Calculated properties

HSE06 run on ZnGeF6 [R3] finished: mean atomic volume = 11.9 Å³/atom
r²SCAN run on MgInAlF6 (magnesium indium aluminum fluoride) [F-43m] finished: mean atomic volume = 13.0 Å³/atom
r2SCAN+rVV10 run on GaBr [Pnma] finished: mean atomic volume = 26.5 Å³/atom
r2SCAN+rVV10 run on BaHgF4 (barium mercury fluoride) [I4/mcm] finished: mean atomic volume = 17.4 Å³/atom
r²SCAN run on Sc-Pt-In compound ScPtIn [P-62m], no spin finished: mean atomic volume = 19.4 Å³/atom
r²SCAN run on Mn2Fe2SiP [Pm] finished: mean atomic volume = 11.7 Å³/atom
r²SCAN run on YNiPtSi2 (yttrium nickel platinum silicide) [P4/nmm] finished: mean atomic volume = 16.1 Å³/atom
r2SCAN+rVV10 run on RuTcBr2Cl4 [C2/m] finished: mean atomic volume = 24.7 Å³/atom
r2SCAN+rVV10 run on BiP8Cl3 [Cm] finished: mean atomic volume = 26.2 Å³/atom
r²SCAN run on W-Os-Be compound W6OsBe [Pm-3] finished: mean atomic volume = 15.1 Å³/atom
r2SCAN+rVV10 run on Ba(OH)2 [P21] finished: mean atomic volume = 12.0 Å³/atom [experiment: Ba(OH)2 (P21/c): volume = 12.54 Å³/atom (295 K, diffraction)]
HSE06 run on Li2AgSb (lithium silver antimonide) [F-43m] finished: mean atomic volume = 18.1 Å³/atom [experiment: volume = 17.83 Å³/atom (diffraction)]
r2SCAN+rVV10 run on Tl2CdF4 (thallium cadmium fluoride) [P-3m1] finished: mean atomic volume = 18.4 Å³/atom
r²SCAN run on MnPd3H [Pm-3m] finished: mean atomic volume = 12.4 Å³/atom
r2SCAN+U+rVV10 run on Na5Mn4AlO10 (sodium manganese aluminum oxide) [C2/m] finished: mean atomic volume = 10.5 Å³/atom
r²SCAN run on CaCo2Si2 (calcium cobalt silicide) [I4/mmm] finished: mean atomic volume = 14.8 Å³/atom
r²SCAN run on NiFeO(PO4) [Pnma] finished: mean atomic volume = 10.7 Å³/atom [experiment: volume = 10.75 Å³/atom (diffraction)]
HSEsol run on BeGa2S4 (beryllium gallium sulfide) [I-42m] finished: mean atomic volume = 18.8 Å³/atom
r²SCAN run on BaLu2Se4 (barium lutetium selenide) [Cmcm] finished: mean atomic volume = 27.9 Å³/atom [experiment: BaLu2Se4 (Pnma): volume = 27.54 Å³/atom (293 K, diffraction)]
r2SCAN+rVV10 run on TlLaSe2 (thallium lanthanum selenide) [Fd-3m] finished: mean atomic volume = 31.5 Å³/atom
r2SCANh run on La7B2N9 [P3] finished: mean atomic volume = 16.1 Å³/atom
r2SCAN+U run on YCoI4F [P-42c] finished: mean atomic volume = 40.7 Å³/atom
r2SCAN+rVV10 run on LiTlTe [P4/nmm] finished: mean atomic volume = 28.1 Å³/atom
r2SCAN+rVV10 run on K2MgI4 [Cmmm] finished: mean atomic volume = 44.8 Å³/atom
r2SCAN+U run on NiCrF6 (nickel chromium fluoride) [R-3] finished: mean atomic volume = 11.5 Å³/atom
PBE run on Pu-Sc compound PuSc4 [Amm2] finished: mean atomic volume = 24.9 Å³/atom
r2SCAN+rVV10 run on K-Ba-Bi compound KBaBi [P63/mmc] finished: mean atomic volume = 40.0 Å³/atom
r²SCAN run on Y2O2S [Pnma] finished: mean atomic volume = 16.4 Å³/atom
r²SCAN run on Li2GdGaS4 (lithium gadolinium gallium sulfide) [I-42m] finished: mean atomic volume = 18.9 Å³/atom
r²SCAN run on AgO (silver oxide) [P21/c] finished: mean atomic volume = 13.5 Å³/atom [experiment: volume = 13.33 Å³/atom (diffraction)]
r2SCAN+rVV10 run on KCrOsO6 (potassium chromium osmium oxide) [Imma] finished: mean atomic volume = 13.4 Å³/atom
BEEF-vdW run on Sc-Pb compound Sc2Pb [P4/nmm] finished: mean atomic volume = 25.0 Å³/atom